DFT results

rock salt sodium iodide was studied in PBE+D3(BJ), where its length of lattice vector a equals 6.366 Å, its density equals 3.859 g/cc, its average nearest-neighbour interatomic distance equals 3.183 Å and its shortest interatomic distance involving Na equals 3.183 Å. In the lab, it shows a = 6.5 Å and a density of 3.67 g/cm³ (nominal density).
MoNb6N7 (R-3m) was studied in PET-OMat-S (machine-learned potential), where its Voigt–Reuss–Hill shear modulus equals 58.00 GPa, its E_Hill equals 162.2 GPa, its elastic constant C11 equals 337.1 GPa, its elastic constant C12 equals 211.4 GPa, its elastic constant C13 equals 248.1 GPa and its elastic constant C33 equals 301.2 GPa.
half-Heusler ScNiSb was studied in DFT (PBE), where its computed direct band gap equals 1.248 eV.
trigonal strontium cerate (SrCeO3) (P3m1) was studied in DFT (r2SCAN), where its bulk elastic modulus equals 111 GPa. As measured, SrCeO3 (orthorhombic perovskite (Pbnm), Pnma) has a bulk modulus of 110.1 GPa (powder, equation of state).
orthorhombic AlWMo (Imm2) (at 8 GPa) was studied in PET-OMat-S (machine-learned potential), where its atomic volume equals 15.1 Å3/atom.
Within DFT (PBE), orthorhombic BST50 (BaSrTi2O6) (Amm2) is found to have an atomic volume of 12.8 Å3/atom.
Within DFT (PBEsol), monoclinic Y2GeSiO7 (Cm) (-1% uniaxial strain along [001]) is found to have an electron band mass of 0.47 mₑ.
KBe2BO3F2 (R-3c) was studied in SevenNet-0 (machine-learned potential), where its atomic volume equals 12.3 Å3/atom. When it is measured, the volume is 11.75 Å³/atom (291 K, diffraction).
rhombohedral ordered Mg0.5Zn0.5Se (R3m) was studied in DFT (PBEsol) (remark: without LO-TO splitting), where its maximum zone-center phonon frequency (no LO-TO splitting) equals 323 cm^-1.
cubic VFeCoGe (F-43m) (-2.25% uniaxial strain along [111]) was studied in PET-OMat-S (machine-learned potential), where its total energy per atom referenced to zero strain equals 5.222 meV per atom and its uniaxial normal stress (compression negative) equals -6.367 GPa.
hexagonal barium bromide (BaBr2) (P-62m) (on the lattice of BaCl2) was studied in HSE06@PBE, where its computed band gap equals 4.63 eV.
orthorhombic MgCdZn2O4 (Pmm2) (-2% biaxial strain in the (100) plane) was studied in DFT (LDA) (remark: doubtful), where its hole effective mass (harmonic mean over directions) equals 0.593 mₑ.